Simulation summary

compound, symmetry, system, method, calculated band gap [eV], experiment
monoclinic Zr4Se3S5, "Cm, no. 8", -, PBE0@PBE, 1.9, -
tetragonal InPS4, "I-4, no. 82", -, HSE03, 3.2, band gap 3.44 eV
tetragonal GeSi3, "P-4m2, no. 115", "(100) plane strained biaxially by +3.6%, remaining dimensions unchanged", HSE, 0.9, -
cubic NiGeC, "F-43m, no. 216", -, r²SCAN, 0.0, -
hexagonal InGaS2, "P-6m2, no. 187", uniaxially strained by -2.4% along [0001], PBE+D3(BJ), 0.8, -
tetragonal PbMgS2, "I4/mcm, no. 140", -, r²SCAN, 0.3, -
Mn3GaN, Pm-3m, spins alternating (111) planes, SCAN, 0.0, -
tetragonal Li2ZnCdP2, "P-4m2, no. 115", uniaxially strained by -2% along [100], HSE06@PBE, 1.7, -
Hf2Pd3AlCl2, I-4m2, -, r²SCAN, 0.0, -
orthorhombic Ru3Ir, "Pmm2, no. 25", -0.75% (010) biaxial strain, GGA-PBEsol, 0.0, -
wurtzite GaAs, -, -, GW (G₀W₀@PBE), 1.4, GaAs (phase not stated): band gap 1.43 eV (near room temperature)
Hf3P2Se2S, Amm2, at 4.5 GPa, GGA-PBE, 0.0, -